Rb2TaNbO6 in P4/mmm, on the lattice of K2TaNbO6 by WC → theoretical E$_{g}$ (direct) 1.985 eV
LiC in I4$_{1}$/acd, no. 142 by PBEsol+D3(BJ) → volume 11.2 Å³/atom; vs experimental value: LiC (Immm): volume 11.99 Å³/atom (diffraction)
WTi3O8 in Cmmm by PBEsol (remark: doubtful) → electronic DOS in a window of about ±0.4 eV centered on the Fermi energy 0.507 states/eV per atom
HfZrS$_{4}$ in P2/m, no. 10, shear strain of +6.75% between the [010] and [100] directions by GW (G0W0@PBE) → theoretical E$_{g}$ (direct) 1.714 eV